DFT results

Within PBE, PdAu (P4/nmm) is found to have a mean Fermi velocity of 3.887 10⁵ m/s.
Ga$_2$AlInO$_6$ (Cm) was studied in AM05, where its mean electron effective mass equals 0.24 electron masses.
Ag substituting for Pb (site 2 of 2) in Pb2HfTiO6 (R3m) (25% Ag) was studied in PBE, where its net spin moment of the cell equals 0.999 μB and its largest spin moment on one atom equals 0.333 μB.
Within r2SCAN, a neutral Ti interstitial in corundum-type Ti2O3 (R-3c) (40-atom cell) (remark: doubtful) is found to have a density of states within about 0.4 eV of the Fermi level of 0.498 states/eV per atom.
Within PBE, an O-for-F substitution (OF) (site 3 of 3) in InBF$_4$ (Pnma) (substituted fraction x = 1/16) (remark: doubtful) is found to have a net spin moment of the cell of 1 μB and a largest spin moment on one atom of 0.149 μB.
Within PBE, a sheet of In2TeSe is found to have a lattice constant a of 4.234 Å, a mean distance to the nearest neighbour of 2.779 Å, a height between the outermost atoms of 5.481 Å and a mean distance from Te to its 3 nearest neighbours of 2.849 Å.
Within PBEsol, a neutral Mn vacancy (VMn) (next to 3 Se and 3 Te) in Mn$_3$SeTe$_2$ (P-3m1) (24-atom host supercell) is found to have a mean outward shift of the defect site's first shell of neighbours of 0.030 Å and a largest shift of a host atom of 0.066 Å.
Neutral interstitial H (H$_\text{i}$) in NbSe$_2$ (P6$_3$/mmc) (24-atom host supercell) was studied in PBE+D3(BJ), where its largest shift of a host atom equals 0.062 Å.
Within MACE-MPA-0 (machine-learned potential), YSc5N6 (C2/m) is found to have a volume of 12.1 Å³ per atom.
Within PBEsol, a Ta-for-Ca substitution (TaCa) in CaMgSi (Pnma) (substituted fraction x = 1/8) (remark: doubtful) is found to have a substitution energy of 2.80 eV.
Within PBEsol, Sn$_2$SiGeS$_4$Se$_4$ (C2) is found to have a hole mass (harmonic mean over directions) of 0.668 m_e, a highest zone-centre vibration of the computed cell of 526.9 cm⁻¹, an energy of mixing from SnGeS2Se2 and SnSiS2Se2 in the C2 structure of 0.388 meV/atom, a shear modulus (Hill average) of 10.32 GPa, a Young's modulus (Hill average) of 25.81 GPa and a Poisson's ratio (Hill average) of 0.250.
Within PBEsol, a (100) slab of R-Nb$_2$O$_5$ (12.9 Å thick) (remark: doubtful: it includes the strain energy of another functional's geometry) is found to have a surface energy of 0.80 J/m².
Within PET-OMAD-S (machine-learned potential), SnPb$_3$Se$_4$ (Pm-3m) is found to have an energy of mixing from PbSe and SnSe in the Fm-3m structure of 2.930 meV/atom.
In the lab, MnS (α, Fm-3m) shows an ordered moment of 5 μB (for Mn, low temperature, neutron diffraction). MnS (R-3m) was studied in TPSS, where its largest spin moment on one atom equals 4.154 μB.
Experiment gives unstrained HgO (montroydite, Pnma) a band gap of 1.9 eV. HgO (P3221) (under -0.75% of biaxial strain in the (0001) plane) was studied in HSE06@PBE, where its calculated widest gap near the Fermi level equals 2.189 eV and its calculated gap between filled and empty levels equals 2.189 eV.
Measurements on SnO (P4/nmm) find a = 3.802, c = 4.836 Å (diffraction) and a density of 6.45 g/cm³ (tP4). α-SnO was studied in rev-vdW-DF2, where its lattice constant a equals 3.846 Å, its lattice constant c equals 4.846 Å, its density equals 6.242 g/cm³, its mean distance to the nearest neighbour equals 2.246 Å and its mean spacing of the layers equals 4.846 Å.